Formula & Space group & Case & Functional & Remark & Result & experimental value \\
\hline
VMoW$_2$S$_8$ & #25 & -1% biaxial strain in the (010) plane & PBE+D3(BJ) & - & lattice parameter along the a axis 3.120 Å; lattice constant b 11.94 Å; c 5.409 Å; volumetric mass density 6.354 g/cm^3; mean nearest-neighbor separation 2.374 Å; shortest V–neighbor distance in the first coordination shell 2.339 Å & - \\
AlGa$_2$PAs$_2$ & #156 & - & GGA-PBE & - & heat of formation -0.43 eV/atom & - \\
W$_2$SiC & #123 & - & LDA & - & density of electronic states g(E) within roughly 0.2 eV on either side of the Fermi level 0.601 states/eV per atom; average electron speed at the Fermi level 4.984 10⁵ m/s & - \\
ZrP2S6 & Fdd2 & +2.4% biaxial strain in the (100) plane, other dimensions held & GGA-PBE & doubtful: the k-points may have missed a band edge, or a crossing of bands & m$_e$* 1.59 m_e & - \\
ordered Sn$_{0.25}$Si$_{0.75}$O$_2$ & #143 & +1.5% biaxial strain in the (0001) plane & GGA-PBEsol & - & lattice strain Δd/d$_0$ of the (0001) planes -0.438 % & - \\
Ru2Si & P63/mmc & on the lattice of Ni2Si & r²SCAN & - & calculated band gap 0.00 eV & - \\
La3Pb & Pm-3m & - & r²SCAN & - & volume per atom 32.8 Å^3/atom & - \\
β-V$_2$N & - & - & GGA-PBEsol & - & volume per atom 10.2 Å^3/atom & - \\
trigonal Cd4SSeTe2 & P3m1 & +1% uniaxial strain along [0001] & Stillinger-Weber (force field) & - & volume per atom 30.1 Å^3/atom & - \\
PbZrS & #129 & at 1.5 GPa & GGA-PBEsol & doubtful & density of states at the Fermi level 0.369 states/eV per atom & - \\
In$_2$O$_3$ & #62 & - & SevenNet-l3i5+D3(BJ) (machine-learned potential) & - & energy difference ΔE with respect to the Ia$\bar{3}$ phase 197.8 meV/atom & - \\
rock-salt LaTe & Fm-3m & - & GGA-PBE & doubtful & volumetric mass density 6.495 g/cm^3 & density 6.68 g/cm³ (cubic, theoretical density) \\
diamond cubic Sn & - & - & LDA & - & G$_H$ 27.72 GPa; Hill-averaged Young's modulus 69.15 GPa; single-crystal elastic constant C11 72.23 GPa; single-crystal elastic constant C12 32.38 GPa; single-crystal elastic constant C44 34.57 GPa; Poisson's ratio ν$_H$ in the Hill approximation 0.248 & C11 69 GPa (inelastic neutron scattering), C12 29.3 GPa (inelastic neutron scattering), C44 36.2 GPa (semiconducting form); Sn (I41/amd): shear modulus 18 GPa (cast), Poisson's ratio 0.33 (293 K, annealed); Sn (β, I41/amd): Young's modulus 54 GPa \\
Cd$_2$Na$_3$ & #123 & at 2 GPa & MACE-MPA-0 (machine-learned potential) & - & volume per atom 25.6 Å^3/atom & - \\
ZrO$_2$ & #137 & -1.2% biaxial strain in the (001) plane & rigid-ion Morse (force field) & doubtful & E(ε) − E(0) 7.614 meV/atom; mean in-plane stress (negative in compression) -9.431 GPa & - \\
SiSn & Pmma & +1.5% biaxial strain in the (001) plane, other dimensions held & PET-MAD-S 1.6 (machine-learned potential) & - & E(ε) − E(0) 4.898 meV/atom; mean in-plane stress (negative in compression) 1.872 GPa & - \\